When rhombohedral GeSiCSn in R3m is calculated with r2SCAN (remark: doubtful: it includes the strain energy of another functional's geometry), the formation enthalpy is 0.27 eV per atom.

We ran rev-vdW-DF2 on trigonal InGa3Se3S in P3m1 (+2% (0001) biaxial strain, out-of-plane dimension fixed) and found that its calculated band-gap energy is 0.25 eV.

We ran vdW-DF on RbK2Mn2F7 in I4/mmm (+1% biaxial strain in the (001) plane) (remark: not the ground state) and found that its largest local magnetic moment (spin contribution) is 4.639 μB.

When rhombohedral GaSc3O6 in R3 is calculated with PBEsol (remark: doubtful), the harmonic average of the effective mass of holes over crystal directions is 1.552 m_e.

We ran PBE on cubic Mg5Mn12Ga12 in I-43m and found that its a is 9.623 Å.

When orthorhombic AlB3As4 in Imm2 is calculated with LDA, the cell volume per atom is 19.0 A^3/atom.

We ran TPSS on trigonal copper antimony diselenide in P3m1 (remark: doubtful: it includes the strain energy of another functional's geometry) and found that its formation enthalpy is 0.04 eV per atom. Experimentally, CuSbSe2 (Pnma) has a formation enthalpy of -98.4 kJ/mol (at 298 K, by electromotive force measurements).

When orthorhombic FePtNi2 in Pmma is calculated with PET-OMat-S (machine-learned potential) (remark: without LO-TO splitting), the top zone-centre optical mode is 244 cm⁻¹.

We ran PET-OMat-S (machine-learned potential) on monoclinic HfWTa2Si4 in Pm and found that its bulk modulus K is 195 GPa.

When rhombohedral Li2ZrWO6 in R3 is calculated with optB88-vdW, the harmonic average of the effective mass of holes over crystal directions is 2.250 m_e.

We ran PBE+D3 on trigonal Ga2NP in P3m1 (+2% biaxial strain parallel to (0001)) and found that its DOS near EF (about ±0.2 eV) is 0.078 states/eV per atom.

When a freestanding sheet of InSbSTe2 (in the BiSbSTe2 lattice) is calculated with HSE06, the calculated lowest direct bandgap is 1.494 eV.

We ran PBE on NaCl-type mercury sulfide and found that its DOS near EF (about ±0.2 eV) is 0.421 states/eV per atom and its average electron speed at the Fermi level is 5.470 10⁵ m/s.

We ran PBEsol on monoclinic ordered Ga1.5Al0.5O3 in Cm (uniaxially strained by -1.5% along [001]) (remark: doubtful) and found that its harmonic average of the effective mass of holes over crystal directions is 0.897 m_e.

When rhombohedral Mg2SnSiO6 in R3 ([0001] axis strained by +3%, remaining dimensions unchanged) is calculated with PBEsol, the calculated lowest direct bandgap is 3.508 eV.

We ran LDA on CuO in P42/mmc and found that its frequency of the lowest Γ-point optical mode (negative values denote imaginary frequencies) is 179.1 cm⁻¹.

We ran LDA on trigonal MgCd2S2Se in P3m1 and found that its formation enthalpy is -0.90 eV per atom.

We ran LDA on orthorhombic Ba2InSbSe5 in Cmc2_1 (remark: doubtful: it includes the strain energy of another functional's geometry) and found that its formation enthalpy is -1.19 eV per atom.

When monoclinic HfZr4Ti3Si8 in Pm is calculated with PET-MAD-S 1.6 (machine-learned potential), the formation enthalpy is -0.88 eV per atom.

We ran PBE+U on monoclinic BaCr3O6 in C2/m and found that its largest local magnetic moment (spin contribution) is 2.910 μB.

When trigonal NbMoN2 in P-3m1 is calculated with PET-OMat-S (machine-learned potential), the GH is 192.5 GPa, the Young's modulus (Voigt–Reuss–Hill average) is 481.0 GPa, the elastic stiffness coefficient c11 is 492.2 GPa, the elastic stiffness coefficient c12 is 201.6 GPa, the elastic stiffness coefficient c13 is 203.6 GPa and the elastic stiffness coefficient c33 is 713.6 GPa.

We ran HSEsol on trigonal CoZn5O6 in P3m1 and found that its largest local magnetic moment (spin contribution) is 2.661 μB.

We ran PBEsol on tetragonal NaBiF2Br2 in P4mm (+2% (001) biaxial strain, out-of-plane dimension fixed) (remark: without LO-TO splitting) and found that its top zone-centre optical mode is 278 cm⁻¹.

When orthorhombic InGaAlSb3 in Pmm2 is calculated with PET-OMat-S (machine-learned potential), the frequency of the lowest Γ-point optical mode (negative values denote imaginary frequencies) is 33.14 cm⁻¹.

We ran PBEsol on marcasite-type osmium diphosphide (uniaxially strained by -2% along [100]) (remark: doubtful) and found that its mean high-frequency relative permittivity is 18.06 and its zero-frequency electronic refractive index (directional average) is 4.250.

When orthorhombic ZrV2HfSi4 in Pmm2 (under 4 GPa pressure) is calculated with rev-vdW-DF2, the calculated band-gap energy is 0.00 eV.

We ran PBE on cubic Ba2TiRuO6 in Fm-3m and found that its formation enthalpy is -2.45 eV per atom.

We ran PW91 on VCr2AlO6 in R3 (-1% biaxial strain in the (0001) plane) (remark: not the ground state) and found that its magnetic moment per atom is 0.80 μ_B/atom.

We ran LDA on γ-zirconium monohydride in P4_2/mmc (under 6 GPa pressure) and found that its DOS near EF (about ±0.2 eV) is 0.507 states/eV per atom and its average electron speed at the Fermi level is 3.902 10⁵ m/s.

We ran GLLB-SC on orthorhombic ordered Hf0.5Zr0.5O2 in Pmmn (+2% (001) biaxial strain, out-of-plane dimension fixed) (remark: doubtful) and found that its harmonic average of the effective mass of holes over crystal directions is 1.273 m_e.

When rhombohedral ordered Sc0.5In0.5N in R-3m (+1% biaxial strain parallel to (0001)) is calculated with PBEsol, the total energy per atom referenced to zero strain is 3.173 meV/atom and the direction-averaged in-plane stress σip (positive for tension) is 4.169 GPa.

When rhombohedral Ge2Pb3C3Sn2 in R3m is calculated with SevenNet-0 (machine-learned potential) (remark: without LO-TO splitting), the top zone-centre optical mode is 615 cm⁻¹.